First-principles data

| formula | space group | case | functional | remark | result | experimental value |
|---|---|---|---|---|---|---|
| rock-salt SbSn | - | - | r²SCAN+rVV10 | - | atomic volume 28.6 Å^3/atom | volume 28.79 Å³/atom (diffraction) |
| BaBr2ClCs | P4/mmm | - | PBE | - | E_f -2.17 eV per atom | - |
| O4SiZr | Fmmm | - | rigid-ion Morse (force field) | doubtful: it relaxed to a cell whose proportions differ from the given one's by over 8% | atomic volume 25.1 Å^3/atom | O4SiZr (I41/amd): volume 10.90 Å³/atom (diffraction) |
| SiAl7 | P4/mmm | - | optB86b-vdW | - | density of states within about 0.2 eV of the Fermi energy 0.374 states/eV per atom | - |
| GeSi3Sn2 | Imm2 | - | PBE | - | computed min. direct gap 0.214 eV | - |
| IrO8Ru3 | Cmmm | (010) biaxial strain, ε = -2% | MACE-MPA-0 (machine-learned potential) | - | E(ε) − E(0) 13.86 meV/atom; mean in-plane normal stress in the tension-positive convention -10.45 GPa | - |
| InTe | - | free-standing 2D crystal | PBE | without LO-TO splitting | ω_max(Γ) 196 cm⁻¹ | - |
| WMo3O12 | Pm | +2.25% shear strain between [010] and [100] | rev-vdW-DF2 | - | mean distance to the closest neighbouring atom 1.778 angstrom; smallest first-neighbour distance of molybdenum 1.680 angstrom; longest Mo bond length in the first coordination shell 2.130 angstrom | - |
| Al8Cu4Y | I4/mmm | -1.5% [110] uniaxial strain | PBE | - | atomic volume 15.3 Å^3/atom | - |
| Sc2Se3 | Pnma | (100) biaxial strain, ε = -2% | r²SCAN | - | lattice parameter a 10.76 angstrom; cell parameter along the b axis 3.710 angstrom; cell parameter along the c axis 10.42 angstrom; density ρ 5.219 g/cc; mean distance to the closest neighbouring atom 2.725 angstrom; smallest first-neighbour distance of scandium 2.704 angstrom | unstrained Sc2Se3 (Sc2S3 type, orthorhombic, Fddd): density 4.55 g/cm³ (298 K) |
| Ga2InN3 | Cmc2_1 | - | PBEsol | - | computed min. direct gap 1.005 eV | - |
| Al2AsGa2N3 | Cm | (010) biaxial strain, ε = +1% | PBEsol | - | density of states within about 0.2 eV of the Fermi energy 0.063 states/eV per atom | - |
| YScBN3 | Imm2 | - | r²SCAN | - | E_f -0.98 eV per atom | - |
| Fe2Ni | I4/mmm | (001) biaxial strain, ε = -0.8% | PBE | - | density of states within about 0.2 eV of the Fermi energy 0.793 states/eV per atom; mean Fermi speed 3.659 10⁵ m/s; spin polarization around the Fermi energy -34.03 %; maximum local spin moment 2.508 μ_B; E(ε) − E(0) 1.323 meV/atom; mean in-plane normal stress in the tension-positive convention -2.053 GPa | - |
| AgNb | P4/mmm | (001) biaxial strain, ε = -3% | PBE | - | density of states within about 0.2 eV of the Fermi energy 0.776 states/eV per atom; mean Fermi speed 6.079 10⁵ m/s | - |
| A-type O3Y2 | P-3m1 | P = 5 GPa | PBE+SOC | - | computed energy gap 4.25 eV | O3Y2 (Ia-3) at ambient pressure: band gap 5.6 eV (approximate value) |